Compound	Symmetry	Case	Method	Remark	Result	experiment
Pd	Fm-3m	+0.75% biaxial strain in the (001) plane	WC	-	ρλ figure of merit for basal-plane transport 4.065 10⁻¹⁶ Ω m²; ρ0λ along c 4.085 10⁻¹⁶ Ω m²; ΔE vs. the undeformed cell 0.838 meV/atom; mean in-plane normal stress in the tension-positive convention 1.091 GPa	-
rutile-type IrO2	-	-	PET-OMAD-S (machine-learned potential)	without LO-TO splitting	top zone-centre optical mode 774 cm-1	highest zone-centre phonon = 752 cm⁻¹ (rutile, Raman scattering)
CdZnSe2	P-4m2	-2% uniaxial strain along [001]	PBE+D3(BJ)	-	ΔE vs. the undeformed cell 1.071 meV/atom; uniaxial stress (tension positive) -0.635 GPa	-
AlB2-type MgB2	-	-1.6% uniaxial strain along [0001]	DFT-r2SCAN	-	e-ph resistivity at 300 K (I ∥ ab) 6.303 μΩ·cm; e-ph resistivity at 300 K (I ∥ c) 5.358 μΩ·cm; electron-phonon coupling parameter 0.663; mean free path le of conduction electrons at 300 K 19.71 nm	unstrained MgB2 (AlB2 type, P6/mmm): resistivity = 10 μΩ cm (300 K, clean sample); unstrained MgB2 (P6/mmm): resistivity = 16 μΩ cm (single crystal, 270 K, approximate), electron–phonon coupling constant = 0.89 (polycrystal, 87.7% dense, by McMillan's formula, McMillan formula with Tc = 39 K)
Sr2PI	R-3m	-	DFT-PBEsol	-	density 4.136 g cm⁻³; mean nearest-neighbour distance 3.117 Å; unit-cell parameter a 4.470 Å; c lattice constant 23.18 Å; avg. NN distance at the P site (6 neighbors) 2.993 Å	-
Ag-Sn compound AgSn2	Fm-3m	-	PW91	-	volume 26.3 Å3/atom	-
Al4SbP3	P-43m	-	DFT-PBEsol	-	volume 22.4 Å3/atom	-
K3Sb (potassium antimonide)	P63/mmc	-	DFT-r2SCAN	-	volume 43.0 Å3/atom	volume = 42.02 Å³/atom (diffraction)
AlB2-type TaB2	P6/mmm	-2.4% uniaxial strain along [11-20]	DFT-PBEsol	-	average transverse strain 0.626 %	-
CdPbSe2 (cadmium lead selenide)	P-4m2	-	DFT-PBEsol	-	average electron effective mass 0.29 mₑ	-
hexagonal WC	P-6m2	+2.4% uniaxial strain along [0001]	DFT-r2SCAN	-	electronic DOS in a window of about ±0.2 eV centered on the Fermi energy 0.116 states/eV per atom; ΔE vs. the undeformed cell 16.66 meV/atom; uniaxial stress (tension positive) 21.11 GPa	-
Cs2GeH6	Fm-3m	-	SCAN	-	hole effective mass (harmonic mean over directions) 1.572 mₑ	-
RbN2 (rubidium nitride)	I4/mmm	-	DFT-PBEsol	-	minimum optical phonon frequency ω_min at the Γ point (imaginary modes negative) 165.1 cm-1	-
L10 TiAl	-	-1.5% biaxial strain in the (001) plane	PET-MAD-S 1.6 (machine-learned potential)	without LO-TO splitting	top zone-centre optical mode 334 cm-1	-
Hg2ZnS3 (mercury zinc sulfide)	P3m1	-	DFT-PBEsol	-	bulk modulus K 64 GPa	-
wurtzite ZnO	-	+2% uniaxial strain along [0001]	PET-OMAD-S+D3(BJ) (machine-learned potential)	-	ΔE vs. the undeformed cell 1.974 meV/atom; uniaxial stress (tension positive) 2.799 GPa	-
V-Zn compound VZn3	Pm-3m	at 2 GPa	DFT (LDA)	-	minimum optical phonon frequency ω_min at the Γ point (imaginary modes negative) 167.1 cm-1	-
CrB-type TaB	-	-	DFT-PBEsol	-	volume 11.1 Å3/atom	volume = 11.21 Å³/atom (diffraction)
B2 MgY	Pm-3m	+0.8% uniaxial strain along [110]	MEAM (force field)	-	ΔE vs. the undeformed cell 0.316 meV/atom; uniaxial stress (tension positive) 0.477 GPa	-
2H-ZnSe	-	-	DFT-PBEsol	-	bulk modulus K 66 GPa	ZnSe (F-43m): bulk modulus = 59 GPa (polycrystal, 298 K)
Li2PdAl	F-43m	-	DFT-r2SCAN	-	theoretical energy gap 0.00 eV	-
GaScN2 (gallium scandium nitride)	P3m1	-	DFT (LDA)	-	volume 12.5 Å3/atom	-
Cs-Au compound CsAu	Pm-3m	at 1.5 GPa	PBE0	-	theoretical energy gap 1.63 eV	CsAu (Pm-3m) at ambient pressure: optical gap = 2.6 eV (optical absorption)
InAl2P2As	I-4m2	+3% biaxial strain in the (001) plane	PBEsol+D3	-	volume 23.4 Å3/atom	-